SnO2 [P6222], under 6 GPa by LAK => calculated VBM–CBM gap 2.17 eV; vs expt.: SnO2 (P42/mnm) at ambient pressure: band gap 3.6 eV (bulk)
Zn6S4SeTe [P3m1] by r2SCAN meta-GGA => calculated VBM–CBM gap 0.69 eV
SiSn [P63mc], initialized in form 2 of P63mc by DFT (PBEsol) => calculated VBM–CBM gap 0.29 eV
Ga3Al5N8 [P3m1], P3m1 order with 38% unlike pairs by DFT (PBEsol) => calculated VBM–CBM gap 2.98 eV
InGa2AlAs4 [Cm], using the InGa2AlP4 cell parameters by HSE03 => calculated VBM–CBM gap 1.39 eV
Hf2Ti2VN5 [I4/mmm], +2% (001) biaxial strain by DFT (PBEsol) => calculated VBM–CBM gap 0.00 eV
MoS2, isolated sheet by LAK => calculated VBM–CBM gap 1.98 eV
AgCd2InSe4 [P1], using the AgZn2InSe4 cell parameters by WC (remark: doubtful: the cells may differ in a second way, such as a distortion that only some of them made, so their differences needn't come from the stated change) => calculated VBM–CBM gap 0.34 eV
PbSnCl6 [Pmma] by optB88-vdW => calculated VBM–CBM gap 0.00 eV
LaAlTa2O8 [C2], +2% (100) biaxial strain by r2SCAN meta-GGA => calculated VBM–CBM gap 3.87 eV
CdSnSTe [P4/mmm], at 4 GPa by r2SCAN meta-GGA => calculated VBM–CBM gap 0.00 eV
CuI, sheet, +3% uniaxial strain in its plane, at right angles to a shortest lattice vector by HSEsol => calculated VBM–CBM gap 3.37 eV
SrMnCO2 [Pmmm], [100] axis strained by +2%, remaining dimensions unchanged by r2SCAN meta-GGA => calculated VBM–CBM gap 0.00 eV
Sc2YN3 [I4/mmm], on the lattice of Sc2InN3 by DFT (PBE) => calculated VBM–CBM gap 0.00 eV
chalcopyrite AgAlSe2, using the AgGaSe2 cell parameters by DFT-LDA => calculated VBM–CBM gap 0.82 eV; vs expt.: unstrained AgAlSe2 (I-42d): band gap 2.55 eV
Si2CO6 [C222] by HSE06@PBE => calculated VBM–CBM gap 7.83 eV